HSE06 hybrid DFT gives GaAsO3 (R3m) (remark: doubtful: it includes the strain energy of another functional's geometry) an energy of formation of -1.49 eV per atom.

WC gives isokite (CaMgPO4F) an energy of formation of -3.13 eV per atom.

vdW-DF3-opt2 gives gold (Au) (R-3m) a density of states within about 0.2 eV of the Fermi level of 0.293 states/eV per atom and a mean Fermi velocity of 12.86 10⁵ m/s.

r2SCAN meta-GGA predicts that Ta2Hf5 (I4/mmm) (remark: without LO-TO splitting) has a top optical phonon of 159 cm⁻¹.

PET-MAD-S 1.6 (machine-learned potential) gives Zn2Sn2As3Sb (C2) (-2.4% (001) biaxial strain, out-of-plane dimension fixed) (remark: without LO-TO splitting) a top optical phonon of 253 cm⁻¹.

BEEF-vdW gives Hf2CN4 (P-3m1) a volume of 12.5 Å³ per atom.

r2SCAN meta-GGA predicts that Ga3Al2N4P (Cm) (biaxial ε∥ = -2%, (010) plane) has a longest distance from P to its first shell of neighbours of 2.247 Å and a strain normal to the (010) plane of 1.127 %.

HSE06 hybrid DFT gives YPt2Pd (P4/mmm) (remark: without LO-TO splitting) a top optical phonon of 190 cm⁻¹.

DSH gives AsSeCl (P3m1) (at 2 GPa) a calculated band gap of 1.68 eV.

HSE06 hybrid DFT gives MoPt2 (Immm) (ε_[010] = -1%, uniaxial) (remark: without LO-TO splitting) a top optical phonon of 187 cm⁻¹.

r2SCAN+SOC gives α-tantalum hemicarbide (P-3m1) (remark: doubtful) a mean Fermi velocity of 3.766 10⁵ m/s.

PBEsol+D3(BJ) gives GaAl2BN4 (I-42m) (biaxial ε∥ = -3%, (001) plane) a calculated smallest direct gap of 3.168 eV.

r2SCAN meta-GGA gives KAuSe2 (P4/mbm) (biaxial ε∥ = -1%, (100) plane) an energy relative to the unstrained cell of 1.178 meV/atom and a mean in-plane stress, positive in tension of -0.682 GPa.

GLLB-SC gives ordered Sn0.25Si0.75 (P-4m2) (at 0.5 GPa) a calculated band gap of 0.40 eV.

r2SCAN meta-GGA gives HgGeCl6 (R-3) (remark: without LO-TO splitting) a top optical phonon of 312 cm⁻¹.

SevenNet-0 (machine-learned potential) predicts that Ag6TeS6 (R-3m) has a bulk modulus of 50 GPa.

evGW0@r2SCAN predicts that ordered Mg0.5Zn0.5O (P4/mmm) (ε_[110] = +0.5%, uniaxial) has a calculated smallest direct gap of 5.308 eV. In experiments on Mg0.5Zn0.5O (alloy, P63mc), the band gap is 4.5 eV (film).

HSE06 hybrid DFT predicts that Ge3SbGaTe6 (R3m) (remark: doubtful: it includes the strain energy of another functional's geometry) has an energy of formation of -0.09 eV per atom.

HSE06 hybrid DFT predicts that YLu3Zr2P6 (Amm2) has a density of states within about 0.4 eV of the Fermi level of 0.217 states/eV per atom.

DFT-LDA predicts that Zr2RuCo3 (R-3m) has a density of states within about 0.2 eV of the Fermi level of 1.168 states/eV per atom.

SevenNet-0+D3(BJ) (machine-learned potential) predicts that calcite (calcium carbonate) (at 4 GPa) has a volume of 11.8 Å³ per atom. In the lab, CaCO3 (R-3c) at ambient pressure shows a volume of 12.27 Å³/atom (diffraction).

RS-DDH predicts that Ca3BPO3 (P63/mmc) has a calculated band gap of 3.81 eV.

vdW-DF3-opt2 predicts that SrMg2F6 (P-31m) has a calculated smallest direct gap of 7.019 eV.

DFT-LDA predicts that CdAl4As4Te (R3m) has an energy of formation of -0.42 eV per atom.

DD-PBE0 gives AlBNP (P3m1) (ε_[1-100] = -3%, uniaxial) a calculated smallest direct gap of 2.024 eV.

r2SCAN meta-GGA predicts that Sn2HfO4 (P42/mbc) (remark: without LO-TO splitting) has a top optical phonon of 661 cm⁻¹.

WC predicts that VCoGe (P63/mmc) (-2.4% biaxial strain in the (0001) plane, other dimensions held) (remark: doubtful: the average over energy may be far from the value at the Fermi level itself, and can even change the other way) has a density of states within about 0.2 eV of the Fermi level of 1.012 states/eV per atom.

r2SCAN meta-GGA gives Cs3H2F (Immm) (at 1.5 GPa) a volume of 27.6 Å³ per atom.

HSE06 hybrid DFT gives BaCdPH (P63mc) a calculated smallest direct gap of 1.990 eV.

r2SCAN-L predicts that Mg2PtSi (P63/mmc) has a volume of 16.9 Å³ per atom. As measured, it has a volume of 16.73 Å³/atom (diffraction).

r2SCAN meta-GGA gives BaMgHg2Al2 (P-3m1) (lattice fixed to that of BaMgAu2Al2) a density of states within about 0.2 eV of the Fermi level of 0.404 states/eV per atom.

r2SCAN meta-GGA predicts that Ta2W3C2N3 (P3m1) has an energy of formation of -0.60 eV per atom.